GGA-PBEsol predicts that Hg5SSe4 (space group R3m, no. 160) (uniaxial strain ∥ [0001]: +2%) has a mean ε_trans of -0.627 %.
PET-OMat-S (machine-learned potential) gives Au5Sn (space group R32) (-1.5% uniaxial strain along [1-100]) a strain-induced change in total energy of 0.376 meV atom⁻¹ and a tension-positive uniaxial stress of -0.474 GPa.
r²SCAN+D4 gives B2NAs (space group Pm, no. 6) a D(E) averaged from about 0.4 eV below to about 0.4 eV above EF of 0.111 states/eV per atom.
MACE-MPA-0 (machine-learned potential) predicts that SnTl2Cl6 (space group Fm-3m, no. 225) (-3.6% biaxial strain in (001), no Poisson relaxation) has a strain-induced change in total energy of 8.131 meV atom⁻¹ and a ⟨σ∥⟩ (tension positive) of -1.415 GPa.
r²SCAN predicts that SiO2 (space group Ima2, no. 46) ((100) plane strained biaxially by +0.75%) has a volume of 18.0 Å3/atom. In experiments on unstrained SiO2 (P3121), the volume is 12.58 Å³/atom (diffraction).
LDA gives TaScO4 (space group P21, no. 4) (lattice fixed to that of YTaO4) a me* of 2.23 m₀.
WC predicts that AlGaMn4P4 (space group C2/m, no. 12) has a magnetic moment of 0.19 μ_B/atom.
HSE predicts that AlSc3N4 (space group P4/mmm, no. 123) has a calculated minimum direct energy gap of 1.084 eV.